| compound | space group | system | functional | calculated smallest direct gap [eV] | observed |
|---|---|---|---|---|---|
| SiO2 | I-42d | +3% uniaxial strain along [110], other dimensions held | HISS | 8.358 | unstrained SiO2 (P42/mnm): optical gap 8.75 eV (single crystal, 290 K, optical absorption threshold) |
| Ga7Sb5As2 | No. 160 | - | PBE0+SOC | 0.516 | - |
| potassium niobium oxide (KNbO3) | No. 99 | +1% uniaxial deformation along [001] | HSE06 hybrid DFT | 3.935 | - |
| magnesium telluride (MgTe) | No. 160 | under biaxial strain of +0.5% in the (0001) plane | HSE06 hybrid DFT | 3.206 | unstrained MgTe (zincblende, F-43m): band gap 3.4 eV (direct, low temperature) |
| CsYTeSe | R3m | - | HSEsol | 2.567 | - |
| lanthanum orthoniobate (LaNbO4) | No. 14 | - | GGA-PBEsol | 2.214 | LaNbO4 (monoclinic fergusonite, C2/c): band gap 4.35 eV (powder, UV-vis diffuse reflectance) |
| double perovskite Ba2YSbO6 | Fm-3m | - | GW (G0W0 from r2SCAN) | 6.186 | - |
| Ba2AlTaO6 | Fm-3m | - | DFT-LDA | 3.664 | - |